Simulation summary

Experimentally, BaF2 (Fm-3m) has a volume of 19.86 Å³/atom (diffraction). With BLYP, we obtain for BaF2 (barium difluoride) in P-62m a volume of 18.9 Å³ per atom. Calculations on ScSiTe3 in P-31m with LDA yield a volume of 28.6 Å³ per atom. With HSE06+D3(BJ), we obtain for InGaSe2 in R3m a volume of 25.8 Å³ per atom. With PBEsol, we obtain for Si5CGe4 in R3m (-3% uniaxial strain parallel to [0001]) a volume of 18.7 Å³ per atom.